According to r2SCAN+SOC, the (11-20) surface plane of Al2YSi2 [P-3m1] (t_film = 6.3 Å) has a work function of 4.04 eV.
At the r2SCAN meta-GGA level, the (100) surface of SrCu2Sb2 [P4/nmm] (4.5 Å film) shows a work function of 3.97 eV.
At the optB88-vdW level, the (11-20) surface plane of CuNi [P-6m2] (t_film = 7.4 Å) shows a work function of 4.38 eV.
According to DFT (PBEsol), the (100) surface plane of Mn2CaGe2 [I4/mmm] (t_film = 7.9 Å) has a work function of 4.04 eV.
According to r2SCAN meta-GGA, the (101) surface plane of Co2SrP2 [I4/mmm] (t_film = 3.5 Å) has a work function of 4.44 eV.
In the lab, TaS2 (P63/mmc) shows a work function of 5.6 eV. At the DFT (PBE) level, a sheet of 2H-TaS2 [P63/mmc] (3 layers) shows a work function of 5.97 eV.
At the DFT (PBE) level, the (110) surface plane of ordered Hf0.5Zr0.5N [P4/mmm] (t_film = 9.0 Å) shows a work function of 2.08 eV.
According to DFT (PBEsol), the (0001) surface plane of ordered Zr0.25Ti0.75 [P6_3/mmc] (t_film = 7.0 Å) has a work function of 4.43 eV.
At the DFT (PBE) level, the (10-10) surface of LaY [R-3m] (7.4 Å film) shows a work function of 3.02 eV.
According to DFT (PBEsol), the (100) surface plane of MoVTi2N2 [Imm2] (t_film = 4.0 Å) has a work function of 3.57 eV.
According to r2SCAN meta-GGA, the (010) surface plane of ZnNa6Ge2 [C2/m] (t_film = 7.8 Å) has a work function of 3.08 eV.
According to r2SCAN meta-GGA, the (11-20) surface plane of ordered In0.5Ga0.5P [R-3m] (t_film = 3.7 Å) has a work function of 4.77 eV.
At the WC level, the (110) surface of PdNi3 [Pmmm] (6.2 Å film) shows a work function of 5.00 eV.
At the DFT (PBE) level, the (001) surface plane of cubic cobalt diselenide [Pa-3] (t_film = 11.7 Å) (remark: doubtful) shows a work function of 4.66 eV.
According to DFT (PBEsol), the (110) surface plane of fluorite-type titanium(II) hydride (t_film = 4.7 Å) has a work function of 3.32 eV.
According to AM05, the (100) surface plane of tetratantalum hafnium pentacarbide [C2/m] (t_film = 18.2 Å) has a work function of 4.16 eV.
At the DFT (PBE) level, the (11-20) surface of PbSi2Ge3 [P3m1] (6.2 Å film) shows a work function of 4.45 eV.
Experiment gives WC (P-6m2) a work function of 3.7 eV. According to DFT (PBE), the (11-20) surface plane of hexagonal tungsten monocarbide (t_film = 7.3 Å) has a work function of 4.65 eV.
At the DFT (PBEsol) level, the (001) surface plane of delta′-dititanium nitride (t_film = 6.6 Å) shows a work function of 3.59 eV.
According to vdW-DF2, the (110) surface of AuCu2Al [Pmmm] (4.4 Å film) has a work function of 4.69 eV.
At the r2SCAN+rVV10 level, the (100) surface of TiNb2Al9 [C2/m] (6.8 Å film) shows a work function of 4.42 eV.
At the r2SCAN meta-GGA level, the (111) surface plane of Ru3Ta [Pm-3m] (t_film = 6.7 Å) shows a work function of 4.76 eV.
According to DFT (PBE), the (110) surface plane of niobium(II) oxide [Pm-3m] (t_film = 4.0 Å) has a work function of 3.15 eV.
According to r2SCAN meta-GGA, the (010) surface plane of ordered NbAs1.5P0.5 [Cm] (t_film = 5.0 Å) has a work function of 4.38 eV.